- TiSiSe2 (space group Pmm2, #25): rev-vdW-DF2 density 4.809 g/cm³, mean distance to the nearest neighbour 2.602 Å, lattice constant a 3.501 Å, lattice constant b 3.562 Å, lattice constant c 6.477 Å, mean distance from the Se site to its first shell of neighbours 2.622 Å
- cubic BaZrO3: DFT (r2SCAN) density 6.171 g/cm³, mean distance to the nearest neighbour 2.277 Å, lattice constant a 4.206 Å, mean distance from the Zr site to its 6 nearest neighbours 2.103 Å; vs observed: density 6.26 g/cm³ (cubic, theoretical (X-ray) density), a = 4.192 Å (cubic perovskite, powder, 300 K, X-ray diffraction)
- ZnSiP2 (space group R3m, #160): DFT (PBEsol) density 3.411 g/cm³, mean distance to the nearest neighbour 2.246 Å, lattice constant a 3.774 Å, lattice constant c 18.40 Å, mean distance from the P site to its first shell of neighbours 2.334 Å; vs observed: ZnSiP2 (I-42d): density 3.39 g/cm³ (X-ray)
- WSSe (space group R3m, #160): PBE+D3(BJ) density 8.788 g/cm³, mean distance to the nearest neighbour 2.452 Å, lattice constant a 3.219 Å, lattice constant c 18.62 Å, mean distance from the W site to its 6 nearest neighbours 2.471 Å
- Ti3V3Al2C4 (space group P-3m1): DFT (PBEsol) density 4.800 g/cm³, mean distance to the nearest neighbour 2.155 Å, lattice constant a 2.971 Å, lattice constant c 18.03 Å, mean distance from the V site to its first shell of neighbours 2.043 Å
- CdHgTe2 (space group P3m1): DFT (PBEsol) density 6.893 g/cm³, mean distance to the nearest neighbour 2.809 Å, lattice constant a 4.586 Å, lattice constant c 7.516 Å, mean distance from the Te site to its 4 nearest neighbours 2.812 Å
- Hg2Sn (space group Fm-3m): DFT (PBEsol) density 10.55 g/cm³, mean distance to the nearest neighbour 2.984 Å, lattice constant a 6.892 Å, mean distance from the Hg site to its 4 nearest neighbours 2.984 Å
- HfVO4 (space group P-4m2, #115): DFT (PBE) density 7.758 g/cm³, lattice constant a 3.490 Å, lattice constant c 5.157 Å, mean distance from the V site to its 4 nearest neighbours 1.965 Å